Formula; Space group; System; Functional; Remark; Result; observed
Mn3ZnC; Pm-3m; -2.4% biaxial strain in the (110) plane; hybrid DFT (HSE06); -; lowest optical phonon at the zone centre (negative if imaginary) 137.6 cm⁻¹; -
monoclinic SrP; C2/m; -; SOGGA; -; volume 29.7 Å³/atom; SrP (P-62m): volume 28.14 Å³/atom (diffraction)
hexagonal TaAs2; P6_222; at 10 GPa; SevenNet-0 (machine-learned potential); without LO-TO splitting; highest zone-center phonon 210 cm-1; TaAs2 (C2/m): highest zone-centre phonon 286 cm⁻¹ (by Raman scattering, on a single crystal)
cubic AlVO4; F-43m; -; r2SCAN-L; -; formation energy -2.76 eV/atom; -
triclinic OsSi4P4; P1; -; DFT (r2SCAN); -; "lattice constant a 4.962 Å; lattice constant b 5.637 Å; lattice constant c 6.192 Å; density 4.662 g/cm³; mean distance to the nearest neighbour 2.274 Å; shortest distance from P to its first shell of neighbours 2.220 Å"; -
tetragonal AsVO4; I4_1/amd; -; mTASK; -; electron effective mass 0.73 m_e; -
monoclinic Li3PSSe3; Cm; -; hybrid DFT (HSE06); -; computed band gap 3.12 eV; -
tetragonal ordered Sn0.125Ge0.25Si0.625; I-42m; -; vdW-DF-C09; -; volume 22.9 Å³/atom; -
trigonal Ru3Cu2Ag; P3m1; on the lattice of Ru3Ir2Ag; DFT (PBEsol); -; "resistivity times mean free path, ρλ (mean over directions) 7.576 10⁻¹⁶ Ω m²; resistivity times mean free path, ρλ (in the basal plane) 6.042 10⁻¹⁶ Ω m²; resistivity times mean free path, ρλ (along c) 15.39 10⁻¹⁶ Ω m²"; -
CsIrS2; R-3m; -; DFT (PBEsol); -; volume 21.5 Å³/atom; -
rhombohedral ZnInAsSe; R3m; -; hybrid DFT (HSE06); -; volume 26.0 Å³/atom; -
tetragonal GeSi2; I4_1/amd; +2% uniaxial strain along [100], other dimensions held; sX-LDA; -; computed smallest direct gap 0.626 eV; -
monoclinic YCuSe2; C2/m; -; DFT (r2SCAN); -; mean distance from the Y site to its 9 nearest neighbours 3.025 Å; -
Ba3Mg2As4; C2/m; at 3 GPa; SOGGA; without LO-TO splitting; highest zone-center phonon 290 cm-1; -
rhombohedral CsLaIn2Br6; R3; -; DFT (r2SCAN); -; volume 43.0 Å³/atom; -
tetragonal Mg2LaZn2; I4/mmm; -3% biaxial strain in the (110) plane, other dimensions held; hybrid DFT (HSE06); -; computed band gap 0.00 eV; -
cubic ZnS; -; -; SevenNet-0+D3(BJ) (machine-learned potential); -; volume 19.5 Å³/atom; volume 19.78 Å³/atom (diffraction)
monoclinic ordered GeS0.5Se0.25Te0.25; Cm; at 1 GPa; DFT (PBEsol); -; lowest optical phonon at the zone centre (negative if imaginary) 58.39 cm⁻¹; -
ZrTiGe2Sb2; P4mm; -; PBEsol+DMFT; -; computed band gap 0.00 eV; -
trigonal WCr2O8; P-3m1; -; r2SCAN+rVV10; doubtful; "mean distance to the nearest neighbour 1.674 Å; lattice constant c 5.743 Å; mean distance from the Cr site to its 4 nearest neighbours 1.670 Å"; -
tetragonal BeCu2SnTe4; I-4; -2.4% uniaxial strain along [100]; HISS; -; volume 26.7 Å³/atom; -
chalcopyrite CuBSe2; -; -1.5% uniaxial strain along [110]; PET-MAD-S 1.6 (machine-learned potential); -; volume 16.8 Å³/atom; -
tetragonal ordered Cs1.5Rb0.5Se; P-4m2; -; r2SCAN+D3(BJ); without LO-TO splitting; highest zone-center phonon 109 cm-1; -
tetragonal Rh8PdPt; P4/m; -; MS-PBEl; -; density of states within about 0.2 eV of the Fermi level 1.386 states/eV per atom; -
trigonal TiPt2Se3Te3; P3m1; on the lattice of HfPt2Se3Te3; HSE06+D3(BJ); -; computed band gap 0.00 eV; -
rhombohedral ordered In0.4Ga0.2Al0.4N; R3m; -1% uniaxial strain along [1-100]; DFT (r2SCAN); doubtful; "mean electronic relative permittivity 5.738; long-wavelength refractive index (mean over directions) 2.395"; -
Ba2TiPtO6; Fm-3m; -; mBJ; doubtful; hole mass (harmonic mean over directions) 2.367 m_e; -
tetragonal AgAlSe2; P4_2/m; -; DFT (PBEsol); -; volume 28.1 Å³/atom; AgAlSe2 (I-42d): volume 23.83 Å³/atom (diffraction)
rhombohedral FrYSe2; R-3m; -0.8% uniaxial strain along [11-20]; DFT (r2SCAN); -; volume 33.3 Å³/atom; -
orthorhombic Pb2HgSSe2; Imm2; -; r2SCAN+SOC; -; density of states within about 0.2 eV of the Fermi level 0.083 states/eV per atom; -
TaRhCo; P63/mmc; +3% biaxial strain in the (0001) plane; hybrid DFT (HSE06); -; volume 14.0 Å³/atom; -
tetragonal ordered Hf1.5Ti0.5Rh; P4mm; -1.5% biaxial strain in the (001) plane; hybrid DFT (HSE06); -; volume 17.5 Å³/atom; -